First-principles data

| Compound | Symmetry | Case | Theory | Remark | Average volume per atom [Å3/atom] | measured |
|---|---|---|---|---|---|---|
| orthorhombic tin disulfide (SnS₂) | Pnnm, No. 58 | - | SCAN | - | 26.1 | - |
| hawleyite (cadmium sulphide) | - | -2% uniaxial strain along [001] | PBEsol | - | 24.6 | unstrained CdS (F-43m): volume = 24.81 Å³/atom (diffraction) |
| β-NiMn | - | +3% uniaxial strain along [111] | MEAM (force field) | - | 11.9 | unstrained NiMn (Pm-3m): volume = 13.23 Å³/atom (diffraction) |
| Be2Cd2S3Te | R3m | - | vdW-DF3-opt2 | - | 21.8 | - |
| rhombohedral MgCdHg₃S₅ | R3m, No. 160 | - | LDA | - | 24.1 | - |
| GaY4N5 | Imm2 | - | PET-OMat-S+D3(BJ) (machine-learned potential) | - | 16.6 | - |
| rock salt titanium nitride | Fm-3m, No. 225 | - | LDA | - | 9.1 | volume = 9.51 Å³/atom (diffraction) |
| monoclinic Sn₃TeSeI₂ | Cm, No. 8 | - | LDA | - | 33.5 | - |
| rhombohedral KMg₄P₃ | R-3m, No. 166 | - | r2SCAN+D3(BJ) | - | 22.7 | - |
| trigonal BaInAs | P3m1, No. 156 | - | PBEsol | - | 31.9 | - |
| Rh3Ru | Pm-3m | - | HSE06 | - | 13.4 | - |
| tetragonal RbCsAg₄P₂ | I-4m2, No. 119 | - | PET-OMat-S (machine-learned potential) | - | 33.7 | - |
| MoOCl4 | I4 | - | r2SCAN+D3(BJ) | - | 23.3 | - |
| tetragonal CaCuO₂ | P4/mmm, No. 123 | -1.6% biaxial strain in the (110) plane | MS2 | - | 11.4 | - |
| tetragonal Cs₂AuCl | P4/mmm, No. 123 | - | SevenNet-l3i5 (machine-learned potential) | - | 40.3 | - |
| monoclinic Cu₂InGaO₄ | C2/m, No. 12 | - | PBEsol | - | 12.3 | - |
| orthorhombic Fr₂Mn₂BrCl₅ | Amm2, No. 38 | - | r2SCAN | not the ground state | 30.8 | - |
| Y6PdPtAg4 | I4/mmm | - | r2SCAN+SOC | - | 22.9 | - |
| tetragonal PrCo₂B₂ | I4/mmm, No. 139 | - | PBEsol | - | 11.9 | - |
| Ir2RhPt | Pmm2 | - | r2SCAN | - | 14.3 | - |
| rhombohedral Pt₅Zn₃ | R-3m, No. 166 | - | PET-MAD-S 1.6 (machine-learned potential) | - | 14.7 | - |
| rhombohedral TaW₂N₃ | R32, No. 155 | - | PBEsol | - | 10.3 | - |
| rhombohedral CdSiF₆ | R-3, No. 148 | - | r2SCAN+D3(BJ)-ATM | - | 12.0 | - |
| monoclinic VWCN | Pm, No. 6 | - | MACE-MPA-0 (machine-learned potential) | - | 9.6 | - |